## Al₃Ni₂Tm (P6/mmm)
GGA-PBE results
length of lattice vector a: 8.955 Å
unit cell dimension c: 4.055 Å
measured: a = 9, c = 4.037 Å (HoNi2.6Ga2.4 type)

## Pd3Au3Sn2 (Pmm2), at 8 GPa
r2SCAN meta-GGA results
length of lattice vector a: 4.637 Å
lattice parameter b: 5.830 Å
unit cell dimension c: 4.903 Å
crystallographic density Dx: 14.38 g cm⁻³
avg. NN distance rNN: 2.800 Å
min. Au–1NN distance: 2.781 Å

## TiHfSr₃O₇ (I4mm), (110) in-plane biaxial strain of +2%
r2SCAN meta-GGA results
length of lattice vector a: 4.032 Å
unit cell dimension c: 20.99 Å
crystallographic density Dx: 5.854 g cm⁻³
avg. NN distance rNN: 2.158 Å
min. Hf–1NN distance: 2.016 Å
first-shell Hf bond distance (max.): 2.126 Å

## KHAs2O6 (P21/c), +2.4% biaxial strain in the (100) plane
GGA-PBE results
length of lattice vector a: 6.093 Å
lattice parameter b: 10.06 Å
unit cell dimension c: 9.581 Å
crystallographic density Dx: 3.249 g cm⁻³
avg. NN distance rNN: 1.708 Å
min. O–1NN distance: 1.011 Å

## PbCdSe₂ (P4mm), pressure: 2 GPa
rVV10 results
length of lattice vector a: 5.297 Å
unit cell dimension c: 3.869 Å
crystallographic density Dx: 7.304 g cm⁻³
avg. NN distance rNN: 2.812 Å

## ordered Mg₀.₂₅Cd₀.₇₅Se (Amm2), uniaxial strain ε = +3% along [100]
GGA-PBE results
length of lattice vector a: 4.487 Å
lattice parameter b: 8.706 Å
unit cell dimension c: 12.02 Å
crystallographic density Dx: 4.793 g cm⁻³
avg. NN distance rNN: 2.648 Å
min. Cd–1NN distance: 2.679 Å

## fcc iron (Fm3̄m)
GGA-PBE results
remark: not the ground state
length of lattice vector a: 3.479 Å
average Fe-site bond length (12 nearest neighbors): 2.460 Å
measured: a = 3.63 Å (γ, fcc, phase stable above 906 C)

## SnSi4C5 (P3m1), -2% uniaxial strain along [1-100]
GGA-PBE results
length of lattice vector a: 3.154 Å
unit cell dimension c: 13.18 Å
crystallographic density Dx: 4.206 g cm⁻³
avg. NN distance rNN: 1.910 Å
min. C–1NN distance: 1.853 Å
first-shell C bond distance (max.): 2.058 Å

## Bi₂Mg₂Eu (P3̄m1)
GGA-PBEsol results
length of lattice vector a: 4.766 Å
unit cell dimension c: 7.643 Å
crystallographic density Dx: 6.832 g cm⁻³
avg. NN distance rNN: 2.997 Å
min. Bi–1NN distance: 2.918 Å
first-shell Bi bond distance (max.): 3.316 Å
measured: a = 4.772, c = 7.848 Å (trigonal CaAl2Si2-type, 300 K, powder XRD)

## orthorhombic lithium magnesium nitride
GGA-PBEsol results
length of lattice vector a: 7.151 Å
lattice parameter b: 3.480 Å
unit cell dimension c: 4.989 Å
crystallographic density Dx: 2.421 g cm⁻³
avg. NN distance rNN: 2.102 Å
min. Mg–1NN distance: 2.094 Å
measured: a = 7.159, b = 3.507, c = 5.014 Å (powder, on the paper's own axes); LiMgN (antifluorite type): density 2.41 g/cm³

## Ir₃LuB₂ (P6/mmm)
GGA-PBEsol results
length of lattice vector a: 5.391 Å
unit cell dimension c: 3.103 Å
crystallographic density Dx: 16.43 g cm⁻³
avg. NN distance rNN: 2.349 Å

## ordered Ta₀.₅Nb₀.₅Co₂ (P6̄m2), (0001) in-plane biaxial strain of -1.6%
GGA-PBE results
length of lattice vector a: 4.690 Å
unit cell dimension c: 7.827 Å
crystallographic density Dx: 11.35 g cm⁻³
avg. NN distance rNN: 2.479 Å
min. Ta–1NN distance: 2.749 Å
first-shell Ta bond distance (max.): 2.903 Å

## KScSn2O6 (P4/mmm), at 4 GPa
GGA-PBEsol results
length of lattice vector a: 3.944 Å
unit cell dimension c: 7.974 Å
crystallographic density Dx: 5.589 g cm⁻³
avg. NN distance rNN: 2.132 Å
min. O–1NN distance: 1.986 Å
first-shell O bond distance (max.): 2.007 Å

## Cd₂SnSe₂Te (P3m1), pressure: 1.5 GPa
GGA-PBEsol results
length of lattice vector a: 4.120 Å
unit cell dimension c: 10.01 Å
crystallographic density Dx: 7.103 g cm⁻³
avg. NN distance rNN: 2.864 Å
min. Se–1NN distance: 2.815 Å
first-shell Se bond distance (max.): 2.936 Å

## Bi2Se3 (Pnma), -1.6% biaxial strain in the (010) plane
PBE+D3(BJ) results
length of lattice vector a: 11.47 Å
lattice parameter b: 4.170 Å
unit cell dimension c: 11.25 Å
crystallographic density Dx: 8.085 g cm⁻³
avg. NN distance rNN: 2.817 Å
min. Se–1NN distance: 2.765 Å
measured: Bi2Se3 (Pnma): a = 11.83, b = 4.09, c = 11.62 Å (diffraction, on the paper's own axes); unstrained Bi2Se3 (R-3m): density 7.51 g/cm³ (298 K)

## zinc metastannate (ZnSnO₃) (R3c)
GGA-PBE results
length of lattice vector a: 5.350 Å
unit cell dimension c: 14.22 Å
crystallographic density Dx: 6.558 g cm⁻³
avg. NN distance rNN: 2.034 Å
measured: a = 5.262, c = 14.003 Å (powder)